Computed values

r2SCAN run on orthorhombic Pd2 V1 in Immm finished: volume per atom = 14 Å³/atom; vs expt.: volume = 14.18 Å³/atom (diffraction)
HSE06 run on cubic Cs2 O12 S3 Zn2 in P2_13 finished: calculated minimum direct energy gap = 6.39 eV, calculated band-gap energy (incl. SOC) = 6.37 eV, crystal density = 4.25 g/cm^3, E_hull (compound itself excluded from the hull) = 47 meV per atom
r2SCAN+rVV10 run on tetragonal Al1 Au2 In1 Te4 in I-4 finished: calculated band gap = 0.2 eV
r2SCAN run on KNaTaWO6 in P4bm finished: volume per atom = 12 Å³/atom
r2SCAN run on Zr4N5 in I4/m finished: total magnetic moment per atom = 0.0 μB/atom
the Boltzmann equation for a metal (on r2SCAN's electron-phonon coupling, with PBEsol's spin-orbit correction) run on Sc5As3Te2 in R-3m, spin-orbit: if heavy finished: phonon-limited electrical resistivity at 300 K (r2SCAN, including any spin-orbit correction) = 23.50 μΩ cm, intrinsic (phonon-limited) resistivity along the easy transport direction at 300 K = 16.02 μΩ cm, resistivity anisotropy ρ_max/ρ_min = 22.01, conduction-electron mean free path at 300 K calculated with r2SCAN plus any correction for spin-orbit interaction = 10.4 nm, electron transport relaxation time τtr at 300 K (Drude model, r2SCAN, incl. any SOC correction) = 22.3 fs, ρ(300 K) for 8 nm × 8 nm wire (r2SCAN, SOC-corrected where applicable) = 28.7 μΩ cm
r2SCAN run on Cs2Hg3Sb in Fmmm finished: formation energy from the elements = -0.4 eV/atom
r2SCAN+U run on cubic Al1 Co4 Li1 O8 in F-43m finished: calculated minimum direct energy gap = 2.71 eV